rhombohedral lanthanum gallium oxide in R-3c, +1.5% biaxial strain in the (0001) plane, other dimensions held by PET-OMAD-S (machine-learned potential) -> strain energy 6.323 meV atom⁻¹, average in-plane normal stress (+ tensile, − compressive) 5.220 GPa
Mo2S2SeTe in P3m1 by r²SCAN+rVV10 -> lowest Γ-point phonon frequency excluding acoustic modes (imaginary reported as negative) 16.77 cm^-1
Lu3Mn2Si3 in Cmcm by DFT (PBE) -> net spin moment 0.0 μ_B/atom
TaSbO5 in I4mm by LDA+U (remark: doubtful) -> hole effective mass (harmonic mean over directions) 1.449 m_0
ordered PbSe0.75Te0.25 in C2/m, +1.5% biaxial strain in the (100) plane, other dimensions held by mBJ -> calculated lowest direct bandgap 1.001 eV
Ba2ZnReO6 in Fm-3m by DFT (PBE) -> atomic volume 14 Å³ per atom
trigonal tellurium in P3_121 by PBEsol+D3 -> atomic volume 32 Å³ per atom [experiment: volume 33.99 Å³/atom (diffraction)]
Co5Pd in R32, -2% uniaxial strain along [1-100] by DFT (PBEsol) -> net spin moment 1.4 μ_B/atom